DFT results

formula; space group; experimental value; method; result
As (arsenic); C2/m, No. 12; As (amorphous): band gap = 1.18 eV (300 K); DFT-r2SCAN; theoretical Eg 0.00 eV
Co3GaSnS2; R3m; -; DFT-PBE; mean atomic volume 14.9 A^3/atom
Fe2Ni3Te2O12; R3, No. 146; -; DFT-r2SCAN; "density ρ 6.14 g/cm³; ΔE vs. competing phases 39 meV atom⁻¹; cohesion energy 4.51 eV/atom"
MgAl2H8 (magnesium tetrahydroaluminate); P2, No. 3; MgAl2H8 (P-3m1): formation enthalpy = -23.1 kcal/mol; r2SCAN+rVV10; formation energy from the elements -0.09 eV/atom
KAuF4 (potassium tetrafluoroaurate(III)); I4/mcm, No. 140; volume = 17.01 Å³/atom (diffraction); DFT-r2SCAN; mean atomic volume 17.0 A^3/atom
ZrIBr; R3m, No. 160; -; DFT-HSE06; theoretical Eg 1.03 eV
MgFe2O4 (magnesium ferrite); Fd-3m, No. 227; density = 4.48 g/cm³ (magnesioferrite); r2SCAN+U; "density ρ 4.38 g/cm³; ΔE vs. competing phases 44 meV atom⁻¹"
AlW8Ge; P4mm, No. 99; -; DFT-PBE; magnetic moment 0.00 Bohr magnetons per atom
Li2B2S5; Cmcm, No. 63; -; DFT-r2SCAN; "G 9.4 GPa; Young's modulus 25 GPa"
MoF3 (molybdenum(III) fluoride); P4/mmm, No. 123; -; DFT-r2SCAN; formation energy from the elements -2.57 eV/atom
ZnSb6O13; R3, No. 146; -; DFT-r2SCAN; mean atomic volume 14.2 A^3/atom
PdFeLiF6; P312, No. 149; -; r2SCAN+U; theoretical direct band gap 2.33 eV
Tl2TeBr6; P4/mnc, No. 128; optical gap = 2.06 eV (optical); DFT-HSE06; theoretical direct band gap 2.92 eV
NiHf2P2; P63/mmc, No. 194; -; DFT-r2SCAN; mean atomic volume 15.5 A^3/atom
Nb3TaLu4O16; P2, No. 3; -; HSE06 with spin-orbit coupling; Eg(HSE06) − Eg(HSE06+SOC) 0.01 eV
AuCdNaO2; C2/m, No. 12; -; r2SCAN+rVV10; mean atomic volume 14.2 A^3/atom
V2BO4; Fd-3m; -; DFT-PBE; formation energy from the elements -2.17 eV/atom
ThCdF6; C2/m, No. 12; -; DFT-HSE06; theoretical direct band gap 7.54 eV
cubic perovskite PbMoO3; Pm-3m; -; DFT-r2SCAN; "density ρ 9.04 g/cm³; ΔE vs. competing phases 109 meV atom⁻¹; cohesion energy 5.10 eV/atom; DOS at EF 0.31 per eV per atom"
Na2Cd(SO4)2·2H2O; P21/c, No. 14; -; r2SCAN+rVV10; formation energy from the elements -1.59 eV/atom
InGaTe2; Cmc21; -; DFT-r2SCAN; mean atomic volume 34.7 A^3/atom
Ni2BaGeP; P4/nmm, No. 129; -; DFT-r2SCAN; bulk modulus K 70 GPa
ZnRhCe; Pnma, No. 62; -; DFT-PBE; formation energy from the elements -0.66 eV/atom
Pb2GeSe4; Ama2, No. 40; "Pb2GeSe4 (I-43d): band gap = 1.42 eV (optical); Pb2GeSe4 (α, monoclinic): band gap = 1.42 eV; Pb2GeSe4 (α, monoclinic, P21/c): density = 6.74 g/cm³ (calculated from X-ray cell)"; HSEsol; "theoretical direct band gap 1.83 eV; theoretical E_gap with SO coupling 1.20 eV; density ρ 6.95 g/cm³; ΔE vs. competing phases 17 meV atom⁻¹"
beta-lead monoxide; -; bulk modulus = 22.7 GPa (massicot, single crystal, isothermal, single-crystal XRD compression); DFT-r2SCAN; bulk modulus K 20 GPa
double perovskite lanthanum nickel manganese oxide; P21/c, No. 14; optical gap = 1.42 eV (assuming direct allowed transitions, at an unstated temperature, from a Tauc plot of absorption, on a polycrystal); r2SCAN+U; theoretical Eg 1.79 eV
GaInZnS4; P3m1, No. 156; -; r2SCAN+rVV10; formation energy from the elements -0.76 eV/atom
CsAl(SO4)2 (aluminum cesium sulfate); P-3, No. 147; -; DFT-r2SCAN; magnetic moment 0.00 Bohr magnetons per atom
TlMnCl3 (thallium manganese trichloride); Pnma, No. 62; -; r2SCAN+U; theoretical Eg 3.21 eV
AlSr3Na3P4; P63mc, No. 186; -; r2SCAN+rVV10; mean atomic volume 25.3 A^3/atom
TiUPa; P63/mmc, No. 194; -; DFT-r2SCAN; magnetic moment 0.00 Bohr magnetons per atom
SnCoRu2; Fm-3m, No. 225; -; DFT-r2SCAN; formation energy from the elements 0.10 eV/atom